Calculations on Cd$_3$Mg$_3$P$_4$ (P$\bar{4}$2m, no. 111) with PET-OMat-S (machine-learned potential) (remark: without LO-TO splitting) yield a maximum zone-center phonon frequency (no LO-TO splitting) of 323 cm-1. Calculations on V$_2$MoRu (Fm$\bar{3}$m, no. 225) (6 GPa) with r²SCAN (remark: without LO-TO splitting) yield a maximum zone-center phonon frequency (no LO-TO splitting) of 265 cm-1. With MACE-MPA-0 (machine-learned potential), we obtain for SrHfO2 (R3m) (remark: without LO-TO splitting) a maximum zone-center phonon frequency (no LO-TO splitting) of 536 cm-1. With PET-MAD-S 1.6+D3(BJ) (machine-learned potential), we obtain for AlBN$_2$ (P$\bar{4}$m2, no. 115) (+3.6% [100]/[001] shear strain) (remark: without LO-TO splitting) a maximum zone-center phonon frequency (no LO-TO splitting) of 972 cm-1. Experiment gives Si0.5Ge0.5 (diamond-type random alloy, Fd-3m) a highest zone-centre phonon of 490 cm⁻¹ (film, 300 K, Raman scattering). With PBEsol, we obtain for SiGe (R-3m) (remark: without LO-TO splitting) a maximum zone-center phonon frequency (no LO-TO splitting) of 481 cm-1. With PET-OMAD-S (machine-learned potential), we obtain for Cs$_2$SnI$_6$ double perovskite (ε_[001] = +2%, uniaxial) (remark: without LO-TO splitting) a maximum zone-center phonon frequency (no LO-TO splitting) of 160 cm-1. With PBEsol, we obtain for HgMgS$_2$ (P6$_3$mc, no. 186) (remark: without LO-TO splitting) a maximum zone-center phonon frequency (no LO-TO splitting) of 373 cm-1. With PET-OMat-S (machine-learned potential), we obtain for NiAs-type MoN (P63/mmc) (at 10 GPa) (remark: without LO-TO splitting) a maximum zone-center phonon frequency (no LO-TO splitting) of 591 cm-1. With PBE, we obtain for Cd$_2$SeTe (R3m, no. 160) (biaxial ε$_∥$ = +1.2%, (0001) plane) (remark: without LO-TO splitting) a maximum zone-center phonon frequency (no LO-TO splitting) of 162 cm-1. Experimentally, TaP (I41md) has a highest zone-centre phonon of 411 cm⁻¹ (single crystal, Raman at room temperature). Calculations on TaP (P$\bar{6}$m2, no. 187) with PET-MAD-S 1.6 (machine-learned potential) (remark: without LO-TO splitting) yield a maximum zone-center phonon frequency (no LO-TO splitting) of 357 cm-1. Calculations on HfZrV$_2$Si$_4$ (Pm, no. 6) with PET-OMat-S (machine-learned potential) (remark: without LO-TO splitting) yield a maximum zone-center phonon frequency (no LO-TO splitting) of 430 cm-1. Calculations on ZrSi$_5$C$_6$ (P3m1, no. 156) with PBEsol (remark: without LO-TO splitting) yield a maximum zone-center phonon frequency (no LO-TO splitting) of 894 cm-1.